MgZn2-type ScFe2: calculated and measured properties

Lattice constant a: calculated: rVV10 4.912 Å; revPBE 4.962 Å; rev-vdW-DF2 4.856 Å; DFT-PBE 4.907 Å; revPBE+D3 4.838 Å; DFT-PBEsol 4.824 Å; DFT-HSE06 5.139 Å; DFT-r2SCAN 4.988 Å; r²SCAN0 5.149 Å; BEEF-vdW 4.974 Å; vdW-DF2 4.996 Å; r²SCAN+rVV10 4.968 Å; r²SCAN+D3 4.958 Å; PBE0 5.128 Å | experiment: 4.974 Å (300 K, powder XRD); 4.954 Å (powder, energy-dispersive XRD at zero pressure); 4.953 Å (C14 MgZn2 type, polycrystal, X-ray diffraction)
Net moment: calculated: PBE0 1.313 μB/atom; DFT-HSE06 1.39 μB/atom; vdW-DF-cx 0.82 μB/atom; r²SCAN+D3 1.127 μB/atom; revPBE+D3 0.84 μB/atom; DFT-PBE 0.883 μB/atom; vdW-DF3-opt2 0.817 μB/atom; DFT-r2SCAN 1.143 μB/atom; DFT (LDA) 0.667 μB/atom; revTPSS 0.893 μB/atom; DFT-PBEsol 0.787 μB/atom; r²SCANh 1.28 μB/atom; AM05 0.783 μB/atom; LAK 1.227 μB/atom | experiment: 0.773 μB/atom (at 4 K, from magnetisation isotherms, on a powder); 0.967 μB/atom (at 4.2 K, by magnetometry)
Lattice constant c: calculated: BEEF-vdW 8.114 Å; DFT-PBE 8.057 Å; DFT-r2SCAN 8.129 Å; rev-vdW-DF2 7.975 Å; AM05 7.91 Å; DFT (LDA) 7.792 Å; LAK 8.404 Å; r²SCAN0 8.286 Å; DFT-PBEsol 7.921 Å; DFT-HSE06 8.268 Å; r²SCANh 8.191 Å; revTPSS 7.956 Å; PBE0 8.206 Å; r²SCAN+rVV10 8.102 Å | experiment: 8.093 Å (C14 MgZn2 type, polycrystal, X-ray diffraction); 8.135 Å (300 K, powder XRD); 8.104 Å (powder, energy-dispersive XRD at zero pressure)